We ran HSE06 on Rb6PdGe4Cl24 [Cm, monoclinic] and found that its calculated direct band gap is 2.71 eV and its calculated energy gap including spin-orbit interaction is 2.57 eV.
We ran r2SCAN on NaVO3 [R3c, rhombohedral] and found that its calculated direct band gap is 2.61 eV. In the lab, NaVO3 (C2/c) shows a band gap of 3.1 eV (powder, 295 K, diffuse reflectance).
We ran HSE06 on ScGeS3 [P-31m, trigonal] and found that its calculated direct band gap is 1.76 eV.
We ran HSE06 on AlSbO4 [P-42_1m, tetragonal] and found that its calculated direct band gap is 1.68 eV, its ρ_calc is 5.79 g/cc and its formation energy ΔE_cp relative to the most competing phases is 37 meV per atom.
When Cu4MgNb2Te8 [I-42m, tetragonal] is calculated with HSE06, the calculated direct band gap is 1.77 eV.
When Ca6N3IBr2 [P-3m1, trigonal] is calculated with HSE06, the calculated direct band gap is 3.55 eV.
When α-SnSe [Pnma] is calculated with HSE06, the calculated direct band gap is 1.52 eV. As measured, it has a smallest direct gap of 1.3 eV (bulk).
We ran HSE06 on Cs2KSb [F-43m, cubic] and found that its calculated direct band gap is 1.81 eV.
When AlTe [R3m, rhombohedral] is calculated with HSE06, the calculated direct band gap is 2.42 eV.
We ran HSE06 on Ag2GeTe2Se [Cmc2_1, orthorhombic] and found that its calculated direct band gap is 0.71 eV.
When MgZn(CN2)2 [I-42d] is calculated with HSE06, the calculated direct band gap is 4.73 eV.
When ordered CuGaTe1.5Se0.5 [C2, monoclinic] is calculated with HSE06, the calculated direct band gap is 1.34 eV.